DFT results

Crystal  Symmetry  Case  Functional  Remark  Result  experiment
cubic ordered GaAs0.75P0.25  P-43m  -  PET-MAD-S 1.6 (machine-learned potential)  -  volume 22.2 Å³/atom  -
(11-20) trigonal ordered Sc0.5Ga0.5N surface  P3m1  5.0 Å film  PET-OMAD-S+D3(BJ) (machine-learned potential)  -  surface energy 1.92 J/m2  -
(100) tetragonal IrO2 surface  P42/mnm  4.5 Å film  PBE  -  density of states within about 0.2 eV of the Fermi level 0.875 states/eV per atom  -
rhombohedral WSSe  R3m  two-dimensional structure, 1 layer  HSE06@PBE  doubtful  electron affinity 2.90 eV  -
(11-20) trigonal MgGeN2 surface  P3m1  6.4 Å film  revPBE+D3(BJ)  -  electron affinity 3.49 eV  -
cubic BN  F-43m  -  r2SCAN  -  volume 5.9 Å³/atom  volume 5.91 Å³/atom (diffraction)
CuZr2  -  (001)-oriented film, about 11 Å thick, with Al for the outermost Zr  r2SCAN  -  density of states within about 0.2 eV of the Fermi level 0.434 states/eV per atom  -
pre-perovskite PbTiO3  I4/m  Pb-site In (In_Pb), 1 in 8  PBEsol  -  net spin moment of the cell 1 μB; largest spin moment on one atom 0.756 μB  -
Heusler LaCu2In  -  -  r2SCAN  -  volume 20.1 Å³/atom  volume 20.04 Å³/atom (diffraction)
orthorhombic BaHgGeSe4  Ama2  Ge-site B (B_Ge), 1 in 4  PBE+D3(BJ)  -  net spin moment of the cell 1 μB; largest spin moment on one atom 0.387 μB  -
tetragonal SnPbS2  P4/mmm  Pb-site Ga (Ga_Pb), 1 in 8  r2SCAN  -  lattice constant a 4.145 Å; lattice constant c 5.853 Å; mean distance from the doped site to its 6 nearest neighbours 2.876 Å; change in volume per atom -2.102 %  -
gamma-GaSe  -  -  vdW-DF  -  calculated band gap 0.87 eV  band gap 2.1 eV (Photoluminescence)